First-principles data

According to DFT-PBEsol, VGaF6 [R-3] has a min. optical phonon freq. at Γ (imag. as negative) of 118.3 cm⁻¹.
At the DFT-r2SCAN level, Sr8Co3Ru [Pm-3m] (remark: doubtful) shows a formation energy per atom of 0.6 eV atom⁻¹.
At the DFT-PBEsol level, Sc2Te2Se [Cc] shows a m_e* of 0.68 mₑ.
According to DFT-PBEsol, In5GaP5As [P3m1] has an average volume per atom of 25 Å³/atom.
According to PET-MAD-S 1.6 (machine-learned potential), Hg8SeTe7 [P-42m] has an elastic stiffness constant C44 of 18.48 GPa, a ν (Hill average) of 0.371, a longitudinal sound velocity v_l (polycrystalline) of 2.648 km/s, a polycrystalline transverse sound velocity of 1.198 km/s and a Debye characteristic temperature from elastic data of 123.2 K.
At the DFT-r2SCAN level, CrCdAlF6 [P312] (on the lattice of CrCdInF6) (remark: without LO-TO splitting) shows a top zone-centre optical mode of 490 cm⁻¹.
According to DFT-HSE06, Ir2AgAuSn8 [I4/mmm] has an average volume per atom of 23 Å³/atom.
At the DFT-r2SCAN level, Au2In3Sn [R3m] shows a DOS within ~0.2 eV of E_F of 0.345 states/eV per atom, an intraband plasma frequency ω_p (isotropic average) of 6.620 eV, a ħω_p,ab of 6.584 eV, an unscreened plasma frequency along c of 6.691 eV, an orientation-averaged ρλ product of 12.74 10⁻¹⁶ Ω m² and a ρ_0λ within the basal plane of 12.85 10⁻¹⁶ Ω m².
At the r2SCAN+rVV10 level, Ru2Al3 [P-3m1] shows a DOS within ~0.2 eV of E_F of 0.344 states/eV per atom.
At the PET-OMat-S (machine-learned potential) level, ZrNiSb [P63mc] shows a formation energy per atom of -0.6 eV atom⁻¹.
At the HISS level, YTiPdCu [F-43m] (remark: doubtful: the cell is unstable against strain in DFT) shows a bulk modulus K of 82 GPa.
According to r2SCAN+rVV10+SOC, Li2TiI6 [R-3] has a harmonic mean of the directional hole effective masses of 0.504 mₑ.
According to r2SCAN+D3(BJ), LiS8 [C2/m] has a min. optical phonon freq. at Γ (imag. as negative) of -80.34 cm⁻¹.
According to CHGNet 0.3.0 (machine-learned potential), magnesium selenide [P4_2/mnm] (+0.8% biaxial strain in the (100) plane) has an average volume per atom of 28 Å³/atom.
At the DFT-PBEsol level, YCoIrGe2 [I-4m2] shows a ρ of 9.861 g/cc, an average distance from each atom to its closest neighbor of 2.528 Å, a cell parameter a of 3.997 Å, a c of 10.23 Å and an Y-site bond length averaged over the 16 nearest neighbours of 3.169 Å.
According to HSE06+BSE, calcite-type scandium orthoborate has a binding energy of the lowest zero-momentum exciton of 0.852 eV, an excitation energy of the lowest-lying bright excitonic state of 5.441 eV and a RI at 589 nm (incl. excitons) of 1.982. As measured, it has a refractive index of 1.78 (calcite type, along c).
At the DFT-HSE06 level, VPt2Se4Te2 [C2/m] shows a DOS within ~0.2 eV of E_F of 0.207 states/eV per atom, a spin polarization near the Fermi level of 12.75 % and a maximum local spin moment of 1.901 μB.
At the mBEEF level, BeCuGaS3 [Cm] shows a calculated lowest direct bandgap of 1.830 eV.
According to DFT-PBEsol, In2SSe2 [Imm2] has a calculated band gap of 0.7 eV.
According to DFT-PBEsol, indium metal [I4/mmm] has a basal-plane ρ_e-ph at 300 K of 7.278 μΩ-cm, a c-axis ρ_e-ph at 300 K of 7.513 μΩ-cm, a λ_ep of 0.854 and an electron MFP at 300 K of 10.18 nm. In the lab, it shows a resistivity of 8.33 μΩ cm (in the basal plane, 298 K), a resistivity of 8 μΩ cm (tetragonal, single crystal, along c, 298 K) and an electron–phonon coupling constant of 0.8.
According to HSE06+D3(BJ), Te2O3F2 [P-1] (-1% biaxial strain in the (001) plane) has a calculated band gap of 4.8 eV.
At the DFT-r2SCAN level, Cd3BeS3Te [P3m1] shows a ρ of 4.761 g/cc, an average distance from each atom to its closest neighbor of 2.422 Å, a cell parameter a of 4.092 Å, a c of 13.71 Å and a Be-site bond length averaged over the 4 nearest neighbours of 2.341 Å.
At the PET-MAD-S 1.6 (machine-learned potential) level, Rh2PtCu2Al3 [Cmm2] shows a bulk modulus K of 167 GPa.
According to PBEsol+D3(BJ), Cd3Hg3Se2Te4 [C222] has a calculated band gap of 0.0 eV.
According to PBEsol+D3(BJ), Ag2Sb2O7 [C2/m] (remark: doubtful: it includes the strain energy of another functional's geometry) has a formation energy per atom of -0.8 eV atom⁻¹.
According to MACE-MPA-0 (machine-learned potential), nickel metasilicate [R-3] (-0.75% uniaxial strain along [0001]) (remark: without LO-TO splitting) has a top zone-centre optical mode of 769 cm⁻¹.
According to PET-MAD-S 1.6 (machine-learned potential), Ge3Si [Pmma] (-1.5% biaxial strain in the (010) plane) has a strain energy of 4.565 meV atom⁻¹ and an average in-plane stress (tensile positive) of -2.275 GPa.
According to DFT-PBEsol, Ca6SnS8 [Fm-3m] has a m_e* of 0.33 mₑ.
At the DD-r2SCANH level, α-germanium(II) selenide (-1% biaxial strain in the (001) plane) shows a calculated lowest direct bandgap of 1.410 eV. Experiment gives unstrained GeSe (Pnma) a smallest direct gap of 1.15 eV (single crystal, room-temperature absorption).
At the HISS level, BaIr2Sb2 [I4/mmm] shows a min. optical phonon freq. at Γ (imag. as negative) of 72.95 cm⁻¹.
According to r2SCAN+D3(BJ), RbCsCaH4 [I4mm] has a static ε_r of 8.
According to DFT-PBEsol, Ga3AlAs2Sb2 [P3m1] (-1% biaxial strain in the (11-20) plane) has a min. optical phonon freq. at Γ (imag. as negative) of 33.81 cm⁻¹.